SG4 gives alpha-VIr (uniaxially strained by -1.2% along [010]) a mean atomic volume of 13 Å^3/atom. In experiments on unstrained VIr (Cmmm), the volume is 13.67 Å³/atom (diffraction).
GGA-PBEsol gives MgZn4SSe4 (I-4m2, tetragonal) (uniaxially strained by -1% along [001]) a calculated lowest direct band-gap energy E_dir of 1.581 eV.
GGA-PBEsol gives MnP-type WP (Pnma) (-2% biaxial strain in the (010) plane) a density of states within about 0.2 eV of the Fermi energy of 0.385 states/eV per atom, an E_strain of 18.65 meV atom⁻¹ and a mean in-plane stress σ_∥ (positive = tensile) of -10.50 GPa.
MACE-MPA-0 (machine-learned potential) predicts that Al2NP (P3m1, trigonal) (3 GPa) has a mean atomic volume of 15 Å^3/atom.
GGA-PBEsol predicts that Ba3Be3As2PH3 (R3, rhombohedral) has a m_e* of 1.41 m_0.
B3LYP+SOC gives Ba4Y3LuO10 (Cm, monoclinic) a mean atomic volume of 19 Å^3/atom.
HSE gives MgZn4Te5 (I-4m2, tetragonal) a calculated VBM–CBM gap of 2.3 eV.
r²SCAN predicts that Ga7N3SbAs3 (R3) has a mean atomic volume of 18 Å^3/atom.
vdW-DF predicts that HgAl2 (Fm-3m, cubic) (same cell size and shape as AuAl2) has a lowest ω_opt(Γ) (< 0 if imaginary) of 239.7 cm^-1.
r²SCAN predicts that Hg4CdSeTe4 (R3m) (+1.2% shear strain between [11-20] and [0001]) has an E_strain of 0.173 meV atom⁻¹ and a τ of 0.136 GPa.
rVV10 gives beta-Bi2Ti4O11 (uniaxially strained by -1% along [010]) a calculated lowest direct band-gap energy E_dir of 2.598 eV.
r²SCAN gives Cd2PbS2Te (P3m1, trigonal) a harmonic mean of the directional hole effective masses of 0.349 m_0.